Calculated properties

[PBEsol] VMoC in P3m1, trigonal: calculated band gap Eg = 0.0 eV [experiment: VMoC (hexagonal): band gap 0 eV (a metal, no gap)]
[G0W0 with spin-orbit coupling] AgMgGaSe3 in C2221: calculated band gap Eg = 2.3 eV
[r2SCANh] wolframite-type NiWO₄: calculated band gap Eg = 3.6 eV [experiment: optical gap 3.0 eV (from a Tauc plot that assumes an indirect gap, at room temperature, by optical absorption, on a platelet of compacted powder)]
[evGW0] orthorhombic KMgCl₃: calculated band gap Eg = 8.7 eV
[HSE06] Zr₂Se₃S₃ in Pm, monoclinic: calculated band gap Eg = 1.1 eV
[HSE06] Ba₂GeSe₄ in P2₁/m, monoclinic: calculated band gap Eg = 2.4 eV
[HSE06] InGaSnO₅ in Pnma, orthorhombic: calculated band gap Eg = 3.1 eV
[HSE06] LiBeN in P2₁/c, monoclinic: calculated band gap Eg = 3.9 eV
[r2SCAN] AgCuCdSiS4 in Pc: calculated band gap Eg = 1.4 eV
[DD-RSH-CAM with spin-orbit coupling] Pb₃TiO₅ in P2₁, monoclinic: calculated band gap Eg = 4.0 eV
[HSE06+D3] Ag2HgGeTe4 in I-4: calculated band gap Eg = 0.7 eV
[DD-r2SCANH with spin-orbit coupling] TiGeO4 in P-421m: calculated band gap Eg = 3.7 eV
[evGW0] bixbyite In₂O₃ in Ia-3, cubic: calculated band gap Eg = 3.0 eV [experiment: band gap 2.7 eV (bixbyite, indirect, from optical absorption, approximate)]
[r2SCAN] Ca₂Pt₂Ga in C2/c, monoclinic: calculated band gap Eg = 0.0 eV
[PBEsol] Y₇TaPd₄₀Sn₈ in I4/mmm, tetragonal: calculated band gap Eg = 0.0 eV
[r2SCANh] In₇Ga₂₄SiN₃₂ in P-43m, cubic: calculated band gap Eg = 0.0 eV
[HSE06] LiAgGa in P6₃/mmc, hexagonal: calculated band gap Eg = 0.0 eV
[HSE06] Pb₃₁RuSe₃₂ in Fmm2, orthorhombic: calculated band gap Eg = 0.4 eV
[HSE06] BaVN₂ in P4/nmm, tetragonal: calculated band gap Eg = 1.6 eV
[HSE06] Sr₂CuF₆ in Cmce, orthorhombic: calculated band gap Eg = 4.5 eV
[an optimally tuned hybrid with spin-orbit coupling] Ag2HgSiS4 in I-42m: calculated band gap Eg = 1.8 eV
[HSE06 with spin-orbit coupling] Rb₂PtAs₂ in Cmcm, orthorhombic: calculated band gap Eg = 1.2 eV
[HSE06] Zr₅Al₃N in P6₃/mcm, hexagonal: calculated band gap Eg = 0.0 eV
[HSE06] CuPt2S4 in P2/m: calculated band gap Eg = 0.9 eV
[HSE06] Q-phase NaNbO₃: calculated band gap Eg = 3.8 eV [experiment: optical gap 3.52 eV (at an unstated temperature, from a diffuse-reflectance Tauc plot, on a powder)]
[HSE06] Zn3Al2Te6 in C2: calculated band gap Eg = 2.3 eV
[r2SCAN] Co₂Sn₃ in C2/c, monoclinic: calculated band gap Eg = 0.0 eV
[r2SCAN] Sc4V23NiGe24 in C2: calculated band gap Eg = 0.0 eV
[HSE06] Ge₄TeSe₃ in R3m, rhombohedral: calculated band gap Eg = 0.4 eV
[DD-r2SCANH] cubic CaSiO3 perovskite in Pm-3m: calculated band gap Eg = 7.5 eV
[HSE06] NaCaMnH₆ in F-43m, cubic: calculated band gap Eg = 2.7 eV
[DD-r2SCANH with spin-orbit coupling] ordered inverse spinel Zn₂TiO₄: calculated band gap Eg = 4.8 eV [experiment: Zn2TiO4 (cubic inverse spinel, Fd-3m): optical gap 3.56 eV (direct Tauc plot, phase assigned within multiphase powder, diffuse reflectance Tauc plot)]